Calculated properties

PW91 gives Ti₂PtNiSi₄ (Pm, No. 6) ((010)-plane biaxial strain: +1%, cell clamped out of plane) a density of states within about 0.2 eV of the Fermi energy of 0.616 states/eV per atom.
DFT (PBE) predicts that K₃Cl₂Br (P6̄m2, No. 187) (at the lattice parameters of Rb₃Cl₂Br) (remark: without LO-TO splitting) has a highest-frequency Γ mode without LO–TO splitting of 152 cm^-1.
DFT (PBEsol) gives InSbNi₂O₆ (R3, No. 146) (biaxial ε∥ = -1%, (0001) plane) an average volume per atom of 10.8 Å³ per atom.
PET-OMat-S (machine-learned potential) predicts that Zn₇Cu₃ (C2, No. 5) (remark: without LO-TO splitting) has a highest-frequency Γ mode without LO–TO splitting of 225 cm^-1.
r2SCAN meta-GGA predicts that Fe2Co3MnNi2 (Pmmm) has a magnetic moment of 1.93 Bohr magnetons per atom.
DFT (PBE) gives Cr₂AlC (P6₃/mmc, No. 194) (at the lattice parameters of V₂AlC) a calculated electronic band gap of 0.00 eV. As measured, unstrained Cr2AlC (MAX phase, P63/mmc) has a band gap of 0 eV (a metal, no gap).
r2SCAN meta-GGA gives Ti₄CoAlN₂ (P6̄m2, No. 187) (-1.5% uniaxial deformation along [0001]) an average volume per atom of 12.2 Å³ per atom.
DFT (PBE) predicts that CrPO₂S₂ (Cmmm, No. 65) has an average volume per atom of 12.9 Å³ per atom.
PBE+D3 gives pyrochlore Cd₂Sb₂O₇ (+3% uniaxial deformation along [001]) a calculated electronic band gap of 0.24 eV.
PET-OMAD-S (machine-learned potential) predicts that HfZr2CN2 (P3m1) has an elastic stiffness constant C44 of 176.3 GPa.
AM05 gives Zr₂MoRu₃Si₃ (Amm2, No. 38) a density of states within about 0.2 eV of the Fermi energy of 0.586 states/eV per atom.
DFT (PBEsol) predicts that an ultrathin sheet of ZrS₂ has a calculated lowest direct band-gap energy E_dir of 1.589 eV.
PBE+D3(BJ) predicts that In₈Te₃Se₃S₂ (Pm, No. 6) ((001)-plane biaxial strain: +2%, cell clamped out of plane) has an E_strain of 5.568 meV atom⁻¹ and an avg. in-plane stress (+ = tension) of 1.383 GPa.
EAM (force field) gives Al₃Cu₂ (P3̄m1, No. 164) an average volume per atom of 16.0 Å³ per atom.
PBE+D3(BJ) predicts that HfPtSe4 (P2/m) (-3.6% biaxial strain in the (100) plane) has a distance from Pt to its farthest first-shell neighbor of 2.584 Å and a lattice strain perpendicular to the (100) planes of 3.379 %.
DFT (PBEsol) gives La₃Ga₂Al₂Cl (Cm, No. 8) (-0.8% uniaxial deformation along [010]) a distance from Cl to its farthest first-shell neighbor of 3.082 Å and an average lateral strain of 0.182 %.
LAK gives Fe₃GaN (Pm3̄m, No. 221) (remark: doubtful: a missing or small moment may come from starting with too little spin, or none) an average volume per atom of 10.5 Å³ per atom.
DFT (PBEsol) gives CdZn₃SeTe₃ (Pmm2, No. 25) an E_f of -0.44 eV per atom.
rVV10 predicts that YI (P3̄m1, No. 164) has a bulk modulus B0 of 27 GPa.
rev-vdW-DF2 predicts that CoGeH₃ (Cmcm, No. 63) (at the lattice parameters of CoSnH₃) has an avg. NN distance rNN of 1.414 Å and an average nearest-neighbor distance at the 3-coordinate Ge site of 2.279 Å.
SevenNet-0 (machine-learned potential) gives LuYIn₄Ga₂ (Pmm2, No. 25) (biaxial ε∥ = +3%, (001) plane) an E_strain of 3.955 meV atom⁻¹ and an avg. in-plane stress (+ = tension) of 0.964 GPa.
MACE-MPA-0 (machine-learned potential) gives Ga₅AlN₃Sb₃ (Pm, No. 6) a wavenumber of the lowest-lying optical phonon at the Brillouin zone centre (negative if imaginary) of 28.84 cm^-1.
PET-MAD-S 1.6 (machine-learned potential) gives wurtzite ZnTe an elastic stiffness constant C44 of 20.00 GPa.
r2SCAN meta-GGA predicts that KIO₃ (P1, No. 1) has a lattice parameter a of 7.674 Å, a b-axis length of 7.687 Å, a lattice constant c of 7.700 Å, a density ρ of 4.042 g/cc and a shortest interatomic distance involving K of 2.736 Å. In the lab, it shows a = 7.744, b = 7.718, c = 7.733 Å (on the paper's own axes) and a density of 3.89 g/cm³ (298 K).
rev-vdW-DF2 gives Ge2Ti2Te5 (P-3m1) (+1.5% biaxial strain in the (11-20) plane) an average volume per atom of 26.5 Å³ per atom.
DFT (PBE) predicts that SnWO₅ (Pmc2₁, No. 26) (biaxial ε∥ = -0.8%, (100) plane) has a lattice parameter a of 3.770 Å, a b-axis length of 6.154 Å, a lattice constant c of 10.75 Å, a density ρ of 5.092 g/cc, an avg. NN distance rNN of 1.885 Å and a d_min(W–first shell) of 1.805 Å.
MEAM (force field) gives Co3Cu2 (P3m1) (+2% biaxial strain in the (0001) plane) an average volume per atom of 11.7 Å³ per atom.
DFT-LDA gives altaite (PbTe) (biaxial ε∥ = +0.8%, (111) plane) a lattice parameter a of 6.405 Å, a density ρ of 8.464 g/cc, an avg. NN distance rNN of 3.203 Å, a d_min(Te–first shell) of 3.203 Å, a distance from Te to its farthest first-shell neighbor of 3.203 Å and a lattice strain perpendicular to the (111) planes of -0.874 %. Experimentally, unstrained PbTe (Fm-3m) has a = 6.462 Å (298 K). Experimentally, unstrained PbTe (cubic, Fm-3m) has a density of 8242 kg/m³ (300 K).
DFT (PBEsol) predicts that fluorite-type PtAl₂ (biaxial ε∥ = +2%, (001) plane) has a density of states within about 0.2 eV of the Fermi energy of 0.402 states/eV per atom, an average Fermi velocity of 9.706 10⁵ m/s, an E_strain of 7.039 meV atom⁻¹ and an avg. in-plane stress (+ = tension) of 3.323 GPa.
GLLB-SC predicts that In₂GaAlS₆ (P6̄m2, No. 187) has a conduction-band effective mass of 0.18 m0.
DFT-LDA predicts that Mg₄CdZnO₆ (P2/m, No. 10) has a lattice parameter a of 5.225 Å, a b-axis length of 3.007 Å, a lattice constant c of 7.418 Å, a density ρ of 5.286 g/cc, an avg. NN distance rNN of 2.092 Å and a conventional-cell β of 90.09 degrees.
HSEsol predicts that TiSiC₂ (Cm, No. 8) (at 6 gigapascals) has a calculated lowest direct band-gap energy E_dir of 1.654 eV.